[r²SCAN+rVV10] tetragonal MnPd6Al (P4/mmm, no. 123), neutral point defect Mn_Pd (next to 4 Mn and 8 Pd), 32-atom simulation cell: density of states within about 0.4 eV of the Fermi energy = 0.650 states/eV per atom, near-EF spin polarization = 1.81 %, net μ_spin per cell = 22.75 Bohr magnetons, maximum local spin moment = 4.212 Bohr magnetons
[DFT (PBEsol)] Sn3Ge2 (Cm): density of states within about 0.4 eV of the Fermi energy = 0.442 states/eV per atom
[CAM-B3LYP] monoclinic Cd4HgS2Se3 (Cm, no. 8): calculated band-gap energy = 4.0 eV
[MACE-MPA-0 (machine-learned potential)] YCu4Ga6 (P-6m2): Voigt–Reuss–Hill shear modulus = 25.94 GPa, E_VRH = 70.56 GPa, C11 = 109.0 GPa, C12 = 74.19 GPa, C13 = 65.24 GPa, C33 = 130.4 GPa
[r2SCAN meta-GGA] triclinic GaB4As2P2Sb (P1, no. 1) (remark: doubtful): electron effective mass m* = 0.30 m0
[r²SCAN+SOC] rhombohedral Hf5ZrN6 (R32, no. 155), neutral point defect N_i, 48-atom simulation cell: density of states within about 0.4 eV of the Fermi energy = 0.227 states/eV per atom
[SOGGA] trigonal V3CoNi2Si3 (P3m1, no. 156), (11-20) facet, 7.4-Å-thick slab: work function = 4.2 eV
[r2SCAN meta-GGA] A15 V3Ge, point defect La_V, 1 of 24 replaced: density of states within about 0.4 eV of the Fermi energy = 1.030 states/eV per atom
[r2SCAN meta-GGA] tetragonal MgAu5As (P4/mmm, no. 123), neutral point defect Va_As, supercell size: 28 atoms, reference: pure elements (remark: doubtful): E_f = 0.0 eV
[r2SCAN meta-GGA] orthorhombic InGa7P8 (Amm2, no. 38), neutral point defect Va_Ga (site 3 of 4), 32-atom simulation cell: calculated width of the largest electronic gap close to EF = 1.562 eV, calculated electronic gap between occupied and empty levels = 0.000 eV
[r2SCAN meta-GGA] tetragonal Zn2GeO4 (I41/amd, no. 141), point defect In_Ge, 1 of 4 replaced: net μ_spin per cell = 0.999 Bohr magnetons, maximum local spin moment = 0.113 Bohr magnetons
[DFT (PBEsol)] rhombohedral Na5H4F (R-3m, no. 166), neutral point defect H_i, 30-atom simulation cell: net μ_spin per cell = 1 Bohr magnetons, maximum local spin moment = 0.041 Bohr magnetons
[HSE06 hybrid DFT] monoclinic Ba2GeNAs (P21/m, no. 11), (010) facet, 4.2-Å-thick slab: CBM depth below vacuum = 2.1 eV
[HSE06 hybrid DFT] tetragonal PdPb2 (I4/mcm, no. 140): density of states within about 0.2 eV of the Fermi energy = 0.435 states/eV per atom
[DFT (PBEsol)] trigonal InBP2 (P3m1, no. 156), (11-20) facet, 9.0-Å-thick slab: calculated band-gap energy = 0.5 eV
[HSE06 hybrid DFT] Tb2Pd2In (P4/mbm): magnetization M = 2.5 μB/atom [experiment: saturation moment per atom = 3.82 μB (in a saturating field, 2 K, magnetisation up to 14 T along the easy c axis)]
[DFT (PBEsol)] Ta2NbAl2, (100)-oriented slab, thickness ≈ 14 Å, indices referred to the ordered cell, In substituted for the outermost Al: density of states within about 0.2 eV of the Fermi energy = 0.575 states/eV per atom
[HISS+SOC] monoclinic Pb3SnSe4 (C2/m, no. 12) (remark: doubtful: the gap is so narrow that the bands may be crossed or inverted): calculated band-gap energy = 0.1 eV
[HSE06 hybrid DFT] orthorhombic W7Mo5 (Cmmm, no. 65), point defect Re_W (site 2 of 3), 1 of 14 replaced: substitution energy E_sub = 0.0 eV
[HSE06 hybrid DFT] orthorhombic La2Pt3HfGe4 (C222, no. 21), point defect Sb_Ge (site 1 of 3), 1 of 12 replaced (remark: doubtful: it includes the strain energy of another functional's geometry): substitution energy E_sub = 0.5 eV
[r2SCAN meta-GGA] CaAuZn3, (100)-oriented slab, thickness t ≈ 8 Å (remark: doubtful): density of states within about 0.2 eV of the Fermi energy = 0.462 states/eV per atom
[DFT-LDA] orthorhombic Ba3Sr5Ca2Zn2 (Imm2, no. 44): calculated band-gap energy = 0.0 eV
[r²SCAN+SOC] rhombohedral Pt2CuIn4 (R-3m, no. 166): density of states within about 0.2 eV of the Fermi energy = 0.422 states/eV per atom
[PET-OMat-S (machine-learned potential)] tetragonal Co2Ni3Cu2 (I4mm, no. 107), neutral point defect Va_Cu (next to 8 Cu and 4 Ni), supercell size: 35 atoms, reference: pure elements: E_f = 1.2 eV
[PET-OMAD-S (machine-learned potential)] tetragonal Ta4Pt (I4/m, no. 87): Voigt–Reuss–Hill shear modulus = 64.89 GPa, E_VRH = 176.3 GPa, C11 = 289.2 GPa, C12 = 150.2 GPa, C13 = 186.0 GPa, C33 = 252.8 GPa
[r²SCAN+D3(BJ)-ATM+SOC] tetragonal SrLaRh2N2 (P-4m2, no. 115), neutral point defect Va_Sr, supercell size: 24 atoms, reference: pure elements (remark: doubtful): E_f = 4.3 eV
[PET-OMAD-S (machine-learned potential)] orthorhombic Hf3NbC4 (Cmmm, no. 65), neutral point defect Va_Hf (site 1 of 2), supercell size: 32 atoms, reference: pure elements (remark: doubtful: the cell's symmetry or starting geometry may have kept it from a lower structure): E_f = 7.9 eV
[r2SCAN meta-GGA] orthorhombic ZrPtNi2Pd2 (Imm2, no. 44): calculated density = 11.82 g/cm³, average nearest-neighbor distance = 2.578 angstrom, a = 4.852 angstrom, lattice parameter b = 5.149 angstrom, cell parameter along the c axis = 6.934 angstrom, mean interatomic distance between nickel and its 6 nearest neighbouring atoms = 2.460 angstrom
[SevenNet-l3i5 (machine-learned potential)] cubic TiPdNiAl (F-43m, no. 216): C11 = 146.2 GPa, C12 = 148.0 GPa, C44 = 51.15 GPa
[HSE06 hybrid DFT] tetragonal Ca2CuFeO3S (P4/nmm, no. 129), (100) facet, 9.4-Å-thick slab (remark: doubtful): calculated band-gap energy = 1.2 eV
[revTPSS] cubic Cr23C6 (Fm-3m, no. 225): density of states within about 0.4 eV of the Fermi energy = 0.836 states/eV per atom
[optB88-vdW] Hf2RuSi2 (C2/m), (010) surface, 4.0 Å film: density of states within about 0.2 eV of the Fermi energy = 0.793 states/eV per atom